Q: What does DFT-HSE06 give for NbPdGa (P6$_3$/mmc)?
A: The bulk modulus B$_0$ is 181 GPa.

Q: What does DFT-r2SCAN give for CdO (F-43m) (at 12 GPa)?
A: The V/N is 15.1 Å³/atom.
When CdO (Fm-3m) at ambient pressure is measured, the volume is 12.95 Å³/atom (diffraction).